First-principles data

MnZn(110) slab (space group #221), 4.2 Å thick film by PBEsol => magnetization M 1.66 μB per atom
Heusler VMn<sub>2</sub>Al by LDA (remark: doubtful) => magnetization M 0.47 μB per atom; vs expt.: saturation moment per atom = 0.485 μB (full Heusler, 5 K, magnetisation)
NiAs-type CrTe by LDA => magnetization M 1.60 μB per atom; vs expt.: saturation moment per atom = 1.25 μB
MnNiAl<sub>2</sub> (space group #123) by LDA => magnetization M 0.51 μB per atom; vs expt.: Ni0.5Mn0.5Al (alloy, Pm-3m): saturation moment per atom = 0.385 μB (4 K, vibrating sample magnetometry)
IrCo(11-20) slab (space group #166), 6.5 Å thick film by LDA (remark: doubtful) => magnetization M 0.74 μB per atom
orthorhombic MnP(001) slab, 5.8 Å thick film by r2SCAN => magnetization M 1.44 μB per atom
Sr<sub>2</sub>FeO<sub>3</sub>Cl(100) slab (space group #129), 7.7 Å thick film by HSEsol (remark: not the ground state) => magnetization M 0.71 μB per atom
VHfS4 (space group P2/m), sheet, 2 layers by PBE+D3(BJ) => magnetization M 0.17 μB per atom